Computed values

With LDA, we obtain for HfNb2P (space group Cmcm) (under 5 GPa pressure) an electronic DOS in a window of about ±0.2 eV centered on the Fermi energy of 0.469 states/eV per atom. With PBEsol+D3(BJ), we obtain for La2STeH2 (space group P-3m1) (remark: doubtful) an orientationally averaged effective hole mass (harmonic average) of 0.610 m_0. With r²SCAN, we obtain for MgAu5P (space group P4/mmm) a volumetric mass density of 13.86 g/cm³, a mean NN distance of 2.695 angstrom, an a-axis length of 4.181 angstrom, a lattice constant c of 7.130 angstrom and an average first-shell bond length around the Au site of 2.792 angstrom. Calculations on GaAlSe3 (space group Cmc2_1) (+2% uniaxial strain parallel to [001]) with GLLB-SC (remark: doubtful) yield an orientationally averaged effective hole mass (harmonic average) of 0.815 m_0. With PET-MAD-S 1.6 (machine-learned potential), we obtain for Ag2ZnSiS2Te2 (space group C2) a heat of formation of -0.37 eV per atom. With DSH, we obtain for WS2 (space group P-6m2) (under 2 GPa pressure) a calculated band gap Eg of 1.60 eV. Measurements on WS2 (P-6m2) find an optical gap of 1.97 eV (film, 1 layer, optical absorption edge). Calculations on K2TaBr6 (space group Fm-3m) with LAK (remark: doubtful: it includes the strain energy of another functional's geometry) yield a heat of formation of -1.60 eV per atom. With WC, we obtain for WCu2Zn (space group P4/mmm) a calculated band gap Eg of 0.00 eV. With GGA-PBEsol, we obtain for Fe2IrRh3Pt3 (space group Cm) (+1% biaxial strain parallel to (010)) (remark: not the ground state) an a-axis length of 8.525 angstrom, a b-axis length of 3.778 angstrom, a lattice constant c of 8.116 angstrom, a volumetric mass density of 16.00 g/cm³, a mean NN distance of 2.663 angstrom and a minimum first-shell distance around Rh of 2.649 angstrom. Calculations on BaLuP2O8 (space group P-3m1) with PET-OMAD-S (machine-learned potential) yield a volume per atom of 15.4 Å3/atom. Calculations on LiCdBr3 (space group C2/m) with PET-MAD-S 1.6+D3(BJ) (machine-learned potential) yield a heat of formation of -1.43 eV per atom. With r²SCAN, we obtain for L12 FePd3 (space group Pm-3m) an electronic DOS in a window of about ±0.2 eV centered on the Fermi energy of 0.545 states/eV per atom, a mean carrier speed at the Fermi energy of 3.745 10⁵ m/s, a spin polarisation near the Fermi level of -49.16 % and a largest on-site spin moment of 3.579 Bohr magnetons. Experimentally, it has an ordered moment of 2.73 μB (Cu3Au type, for Fe, 300 K, neutron diffraction and magnetization). Calculations on Pt2ZnPb2 (space group P-3m1) with GGA-PBEsol (remark: without LO-TO splitting) yield a highest-frequency Γ mode without LO–TO splitting of 204 cm⁻¹. With r2SCAN+rVV10, we obtain for Hf3Zr3PtSb2 (space group P-62m) an electronic DOS in a window of about ±0.2 eV centered on the Fermi energy of 0.551 states/eV per atom. Calculations on Cd5Mg2Te7 (space group R3m) with r²SCAN yield a calculated lowest direct bandgap of 1.493 eV. Calculations on CdHg3Zn4S8 (space group P3m1) with GGA-PBEsol yield an orientationally averaged effective hole mass (harmonic average) of 0.230 m_0, a Hill shear modulus of 22.58 GPa, a VRH Young's modulus of 60.89 GPa, a C11 of 93.37 GPa and a C12 of 51.63 GPa. Calculations on Ag7Zr6F31 (space group R-3) (+0.5% uniaxial strain parallel to [11-20]) with GGA-PBEsol yield an electron effective mass m* of 0.68 m_0. With BEEF-vdW, we obtain for TaPt2Ni (space group I4/mmm) (+2% uniaxial strain parallel to [001]) a volume per atom of 15.0 Å3/atom. Calculations on Pb2FeTaO6 (space group P4/mmm) (-1.2% biaxial strain parallel to (110)) with r²SCAN (remark: not the ground state) yield a relative change in the (110) interplanar spacing of 0.972 %. With PET-MAD-S 1.6 (machine-learned potential), we obtain for MgZrRuRh (space group P-42m) a Hill shear modulus of 76.29 GPa, a VRH Young's modulus of 194.3 GPa, a highest Γ-point phonon frequency of the simulation cell of 321.2 cm⁻¹, an E − E(F-43m ordering) of 24.22 meV atom⁻¹, a νH of 0.274 and a vL (polycrystal) of 5.436 km/s. Calculations on VAg3 (space group Pm-3m) with WC yield an electronic DOS in a window of about ±0.2 eV centered on the Fermi energy of 0.710 states/eV per atom, a mean carrier speed at the Fermi energy of 3.568 10⁵ m/s, a spin polarisation near the Fermi level of 34.26 % and a largest on-site spin moment of 2.745 Bohr magnetons. Calculations on ordered In0.5Al0.5P0.5As0.5 (space group P3m1) with RPA@r2SCAN yield a heat of formation of -0.47 eV per atom. Calculations on SrPdBi2O6 (space group R3) with LDA yield a heat of formation of -1.69 eV per atom. With LDA, we obtain for TiRuBr6 (space group P-31m) (+1% biaxial strain in the (0001) plane) a strain energy of 0.195 meV atom⁻¹ and an avg. in-plane stress (+ = tension) of 0.341 GPa.